According to PBE, rhombohedral CrO<sub>3</sub>V (R3c) has an average DOS within approximately ±0.2 eV of the Fermi level of 0.501 states/eV per atom, a spin polarization P close to the Fermi level of -100 % and a largest on-site spin moment of 2.106 μB.
According to PBE+SOC, dhcp Al has an average DOS within approximately ±0.2 eV of the Fermi level of 0.410 states/eV per atom and a ⟨v<sub>F</sub>⟩ of 13.06 10⁵ m/s.
At the PBEsol level, YMnCo (Imma) (-1% biaxial strain in the (001) plane) shows a volume per atom of 15 Å³ per atom.
At the SevenNet-0 (machine-learned potential) level, orthorhombic In<sub>7</sub>N<sub>8</sub>Y (Cmmm) (remark: without LO-TO splitting) shows a highest-frequency Γ mode without LO–TO splitting of 473 cm-1.
According to EAM (force field), tetragonal CuPt (P4/mmm) has a total energy with respect to the CuPt structure type of -3.70 meV per atom.
At the PBE+U level, Na2LiNiO3 (P42/mnm) shows a volume per atom of 13 Å³ per atom.
As measured, Ti (P63/mmc) has a volume of 17.66 Å³/atom (diffraction). At the PBEsol level, Ti (Fm-3m) shows a volume per atom of 17 Å³ per atom.
At the GFN1-xTB (tight binding) level, orthorhombic Mo<sub>2</sub>Se<sub>8</sub>TaW (Pmm2) (remark: without LO-TO splitting) shows a highest-frequency Γ mode without LO–TO splitting of 298 cm-1.
According to PBEsol, trigonal ordered Cd<sub>0.25</sub>Zn<sub>0.75</sub>S (P3m1) (uniaxial strain ε = +1.2% along [1-100]) has a hole effective mass m<sub>h</sub>* harmonically averaged over directions of 0.466 m_e, a total energy per atom referenced to zero strain of 0.718 meV per atom and a σ<sub>uniaxial</sub> (tensile > 0) of 0.941 GPa.
As measured, HfLaNO2 (Pnma) has a band gap of 3.35 eV. According to PBEsol, orthorhombic HfLaNO<sub>2</sub> (Pmma) has a theoretical bandgap of 1.3 eV.
According to r2SCAN, a 2D sheet of ordered W<sub>0.5</sub>Mo<sub>0.5</sub>S<sub>2</sub> (-1% in-plane uniaxial strain perpendicular to the shortest lattice vector) has an effective mass of electrons of 0.39 m_e.
At the r2SCAN level, Ba2TiTaO6 (P4/mmm) (+1.12% shear strain between [100] and [001]) shows an average DOS within approximately ±0.2 eV of the Fermi level of 0.233 states/eV per atom, a total energy per atom referenced to zero strain of 0.551 meV per atom and a shear stress component of 1.198 GPa.